Calculations on SnSi₉ (R3m) with PBE yield an average volume per atom of 22 Å^3/atom.
Calculations on rutile manganese difluoride (P4₂/mnm) with CHGNet 0.3.0 (machine-learned potential) yield an average volume per atom of 14 Å^3/atom. As measured, MnF2 (P42/mnm) has a volume of 13.11 Å³/atom (diffraction).
With vdW-DF-cx, we obtain for InGaZnO4 (R3m) an average volume per atom of 12 Å^3/atom.
With rev-vdW-DF2, we obtain for Pb₃C₅ (Cm) an average volume per atom of 19 Å^3/atom.
With PBE, we obtain for Fe₇Co (Cmmm) an average volume per atom of 11 Å^3/atom.
Calculations on Rb2VPAs (Immm) (at 4.5 GPa) with PET-OMat-S (machine-learned potential) yield an average volume per atom of 25 Å^3/atom.
With PET-OMat-S+D3(BJ) (machine-learned potential), we obtain for LiSrTiH₆ (F4̄3m) (-1% uniaxial strain along [111]) an average volume per atom of 12 Å^3/atom.
With MACE-MPA-0 (machine-learned potential), we obtain for hexagonal close-packed tantalum metal an average volume per atom of 19 Å^3/atom. Experimentally, Ta (P-421m) has a volume of 18.41 Å³/atom (diffraction).
Calculations on Cd₂Mg₂ZnTe₅ (R3m) with SevenNet-0 (machine-learned potential) yield an average volume per atom of 34 Å^3/atom.
Calculations on Ti₄O₅ (I4/m) (at 12 GPa) with PW91 yield an average volume per atom of 10 Å^3/atom.
With PBE, we obtain for CuGaAsCl (Cc) (-0.75% uniaxial strain along [010]) an average volume per atom of 24 Å^3/atom.
Calculations on barium selenite (P2₁/m) with PBEsol yield an average volume per atom of 17 Å^3/atom.
Calculations on Hf₃NbC₂N₂ (Cm) with PET-MAD-S 1.6 (machine-learned potential) yield an average volume per atom of 12 Å^3/atom.
Calculations on In₃Al₃P₄As₂ (Cm) (+1.6% biaxial strain in the (010) plane) with PBEsol yield an average volume per atom of 24 Å^3/atom.
With LDA, we obtain for Ce₂ZrO₆ (P3̄m1) an average volume per atom of 12 Å^3/atom.
With r²SCAN, we obtain for Nb₂CoCu (P4/mmm) an average volume per atom of 15 Å^3/atom.